Simulation summary

HfV2O4 (I4_1/amd); PBEsol; maximum spin magnetic moment on a single atom: 1.736 Bohr magnetons
GdRbO2 (R-3m); HSE12s; maximum spin magnetic moment on a single atom: 6.965 Bohr magnetons
CuV2O6 (P-1), +0.5% axial strain in the [001] direction; HSEsol; maximum spin magnetic moment on a single atom: 0.739 Bohr magnetons; vs experiment: unstrained CuV2O6 (triclinic, P-1): ordered moment = 0.72 μB (for Cu, 0 K, powder neutron diffraction with NMR extrapolation)
BaIrPdO6 (P312), under biaxial strain of -2.4% in the (0001) plane; MS1; maximum spin magnetic moment on a single atom: 1.407 Bohr magnetons; energy relative to the unstrained structure: 11.53 meV per atom; average in-plane normal stress (+ tensile, − compressive): -4.877 GPa
MoN2F4 (P-1), 1 GPa; HSE06; maximum spin magnetic moment on a single atom: 1.216 Bohr magnetons
Cs2RuBr6 (Fm-3m); HSE12s; maximum spin magnetic moment on a single atom: 1.759 Bohr magnetons
ZrVBr6 (P-31m), 1.5 GPa; LDA+U; maximum spin magnetic moment on a single atom: 2.511 Bohr magnetons
Cs2NiPdCoS4 (C2/m); r2SCAN+rVV10; maximum spin magnetic moment on a single atom: 1.087 Bohr magnetons; ΔE_mix vs. Fmmm Cs2Pd2CoS4 and Fmmm Cs2Ni2CoS4: -1.362 meV per atom
NaFeSe3 (R-3); PBEsol+SOC; maximum spin magnetic moment on a single atom: 1.942 Bohr magnetons; magnitude of the largest atomic orbital magnetic moment: 0.077 Bohr magnetons
orthorhombic CuGeO3 (Pmma), -1.5% axial strain in the [010] direction; PBEsol+SOC (remark: not the ground state); maximum spin magnetic moment on a single atom: 0.610 Bohr magnetons; magnitude of the largest atomic orbital magnetic moment: 0.057 Bohr magnetons
MgCdMn4Te6 (P3m1); MS2 (remark: not the ground state); maximum spin magnetic moment on a single atom: 4.443 Bohr magnetons
CsCoS2 (Immm), [001] axis strained by -3.6%, remaining dimensions unchanged; HSE06; maximum spin magnetic moment on a single atom: 2.746 Bohr magnetons; energy relative to the unstrained structure: 2.837 meV per atom; uniaxial stress (tension positive): -0.865 GPa
Cu2SiO4 (I-42d), +1.6% equibiaxial strain in (001), other strain components zero; HSE03; maximum spin magnetic moment on a single atom: 0.805 Bohr magnetons; energy relative to the unstrained structure: 6.311 meV per atom; average in-plane normal stress (+ tensile, − compressive): 5.373 GPa
rhombohedral EuOF; r2SCAN; maximum spin magnetic moment on a single atom: 6.030 Bohr magnetons
MnS2 (P-3m1); HSE06; maximum spin magnetic moment on a single atom: 3.391 Bohr magnetons; vs experiment: MnS2 (Pa-3): ordered moment = 5 μB (for Mn, 4.2 K)
VPb2Cl6 (C2/m); PBEsol+SOC; maximum spin magnetic moment on a single atom: 2.570 Bohr magnetons; magnitude of the largest atomic orbital magnetic moment: 0.066 Bohr magnetons
ZnLa2VO6 (R-3); r2SCAN+D3(BJ); maximum spin magnetic moment on a single atom: 0.829 Bohr magnetons
BeMn4Se2Te3 (Cm), in the BeCd4Se2Te3 lattice; r2SCAN+rVV10; maximum spin magnetic moment on a single atom: 4.620 Bohr magnetons
Hg2MnZnS2Se2 (P1), +3% equibiaxial strain in (001), other strain components zero; HSE06; maximum spin magnetic moment on a single atom: 4.500 Bohr magnetons
Mn2YBiO6 (R3); HISS; maximum spin magnetic moment on a single atom: 4.330 Bohr magnetons
Ba2CuNiO4 (C2/m), under biaxial strain of -3% in the (001) plane; HSE06; maximum spin magnetic moment on a single atom: 0.648 Bohr magnetons; energy relative to the unstrained structure: 18.84 meV per atom; average in-plane normal stress (+ tensile, − compressive): -6.656 GPa
VH4O2BrCl (Cm); LDA (remark: not the ground state); maximum spin magnetic moment on a single atom: 3.053 Bohr magnetons
Sr2RuAlO6 (Fm-3m), +1% biaxial strain in the (001) plane; HSE12s (remark: not the ground state); maximum spin magnetic moment on a single atom: 1.862 Bohr magnetons; energy relative to the unstrained structure: 2.421 meV per atom; average in-plane normal stress (+ tensile, − compressive): 3.408 GPa
MgMnC2O6 (R-3), under biaxial strain of -1% in the (10-10) plane; HSE06; maximum spin magnetic moment on a single atom: 4.492 Bohr magnetons; energy relative to the unstrained structure: 1.248 meV per atom; average in-plane normal stress (+ tensile, − compressive): -2.046 GPa